Simulation summary

Crystal	Space group	System	Theory	Remark	Result	expt.
YIrAl4Si2	P4/mmm	-	DFT-LDA	-	atomic volume 17.1 A^3/atom	-
B4 ZnO	-	-	DFT (PBEsol)	-	average lattice thermal conductivity at 300 K 47.97 W m⁻¹ K⁻¹; 300 K lattice thermal conductivity (LTC) transverse to the c axis 46.34 W m⁻¹ K⁻¹; c-axis phonon thermal conductivity κph at T = 300 K 51.23 W m⁻¹ K⁻¹; orientation-averaged phonon thermal conductivity at 300 K for isotopically pure material 53.07 W m⁻¹ K⁻¹	thermal conductivity 0.6 W/(cm K), or 60 W/(m K), thermal conductivity 60 W/(m K) (wurtzite, in the basal plane), thermal conductivity 54 W/(m K) (single crystal, along c, 300 K)
GaAlAsSb	Pmc21	+1% biaxial strain in the (100) plane, other dimensions held	DFT (PBEsol)	doubtful: the gap is so narrow that the bands may be crossed or inverted	calculated E_gap 0.08 eV	-
MgZn₅Te₆	Pmm2	-	r2SCAN meta-GGA	-	frequency of the lowest Γ-point optical mode (negative values denote imaginary frequencies) 35.88 1/cm; average lattice thermal conductivity at 300 K 13.18 W m⁻¹ K⁻¹; orientation-averaged phonon thermal conductivity at 300 K for isotopically pure material 13.59 W m⁻¹ K⁻¹	-
zinc-blende InSb	F-43m	+1.2% uniaxial strain along [001]	r2SCAN meta-GGA	-	strain energy 0.587 meV/atom; uniaxial stress (tension positive) 0.460 GPa	-
Mg₂SeCl₂	P-3m1	-	r2SCAN+D3(BJ)	-	calculated direct gap Eg,dir 3.902 eV	-
LaAlSeS	Pm	+1.6% biaxial strain in the (001) plane	HSE06 hybrid DFT	-	calculated direct gap Eg,dir 1.384 eV	-
α-GeTe	-	-	r2SCAN0	-	calculated E_gap 1.39 eV	optical gap 0.5 eV
ilmenite-type MgGeO₃	R-3	-3% uniaxial strain along [0001], other dimensions held	HSE06 hybrid DFT	-	calculated E_gap 6.11 eV	unstrained MgGeO3 (Pbca): optical gap 5.68 eV (polycrystal, 295 K, diffuse reflectance)
InAl₂PAs₂	P3m1	-	DFT (PBEsol)	-	modulus of rigidity (Hill average) 35.65 GPa; modulus of elasticity (Hill average) 91.40 GPa; second-order elastic constant C11 123.6 GPa; second-order elastic constant C12 45.60 GPa; second-order elastic constant C13 38.51 GPa	-
ZrV₂C₂	R-3m	-	vdW-DF3-opt1	-	mean density of states in a window of roughly ±0.2 eV centred on EF 0.441 states/eV per atom	-
Hf₂Nb₂CN₃	Pmm2	-	HSE06 hybrid DFT	doubtful: it includes the strain energy of another functional's geometry	formation energy per atom -1.28 eV atom⁻¹	-
MgTe	R3m	+0.5% biaxial strain in the (0001) plane	PET-OMat-S (machine-learned potential)	-	average lattice thermal conductivity at 300 K 11.00 W m⁻¹ K⁻¹; 300 K lattice thermal conductivity (LTC) transverse to the c axis 11.10 W m⁻¹ K⁻¹; c-axis phonon thermal conductivity κph at T = 300 K 10.80 W m⁻¹ K⁻¹; orientation-averaged phonon thermal conductivity at 300 K for isotopically pure material 11.42 W m⁻¹ K⁻¹	-
In₄AsBi₃	P-43m	-	DFT (PBEsol)	-	frequency of the lowest Γ-point optical mode (negative values denote imaginary frequencies) 23.21 1/cm	-
NiAs-type PdTe	-	-0.5% biaxial strain in the (0001) plane	N12	-	atomic volume 20.8 A^3/atom	unstrained PdTe (P63/mmc): volume 21.17 Å³/atom (diffraction)
Sr₂NF	R-3m	-	r2SCAN meta-GGA	-	calculated direct gap Eg,dir 2.049 eV	-
TiIrCu	Cmcm	on the lattice of ZrIrCu	PET-OMAD-S (machine-learned potential)	without LO-TO splitting	highest phonon wavenumber at q = 0 (without LO–TO splitting) 228 1/cm	-
B8 AlP	-	-	LAK	-	atomic volume 15.9 A^3/atom	-
MnInGaTe4	I-4	-	HSE06 hybrid DFT	not the ground state	net spin moment 0.71 Bohr magnetons per atom	-
IrPt₃Si₈	Pm-3m	-	vdW-DF2	without LO-TO splitting	highest phonon wavenumber at q = 0 (without LO–TO splitting) 361 1/cm	-
Sr₂LuWO₆	C2/m	+6.75% shear strain between [100] and [010]	r2SCAN meta-GGA	without LO-TO splitting	highest phonon wavenumber at q = 0 (without LO–TO splitting) 810 1/cm	-
Sc2CAs	P63/mmc	-	HISS	-	mean density of states in a window of roughly ±0.2 eV centred on EF 0.188 states/eV per atom	-
NiSi	Pmmn	+1.12% shear strain between [001] and [010]	HSE06 hybrid DFT	without LO-TO splitting	highest phonon wavenumber at q = 0 (without LO–TO splitting) 420 1/cm	NiSi (Pnma): highest zone-centre phonon 398 cm⁻¹ (film, Raman scattering at room temperature)
HfNb₂TaN₄	P3m1	on the lattice of HfNb2VN4	WC	-	calculated E_gap 0.00 eV	-
Ga₄AlP₄As	Imm2	+1.6% biaxial strain in the (010) plane, other dimensions held	DFT (PBEsol)	-	strain energy 6.414 meV/atom; average in-plane stress (tensile positive) 3.003 GPa	-
BaSr₂Te₃	P-3m1	-	r2SCAN meta-GGA	without LO-TO splitting	highest phonon wavenumber at q = 0 (without LO–TO splitting) 151 1/cm	-
Au2ZnGeS4	I-42m	-	r2SCAN50	-	calculated E_gap 3.40 eV	-
In2Al3P5	R-3m	-	DFT-LDA	doubtful: it includes the strain energy of another functional's geometry	formation energy per atom -0.23 eV atom⁻¹	-
Cd₂Zn₂STe₃	Pm	on the lattice of Hg2Zn2STe3	r2SCAN meta-GGA	-	calculated direct gap Eg,dir 0.421 eV	-
Ba₂TaNbO₆	Fm-3m	-	DFT (PBEsol)	-	atomic volume 13.5 A^3/atom	-
ZrSn2Se6	C2/m	-	HISS	-	calculated direct gap Eg,dir 1.344 eV	-
CsTaO3	R-3	-	HSE06 hybrid DFT	-	atomic volume 18.9 A^3/atom	-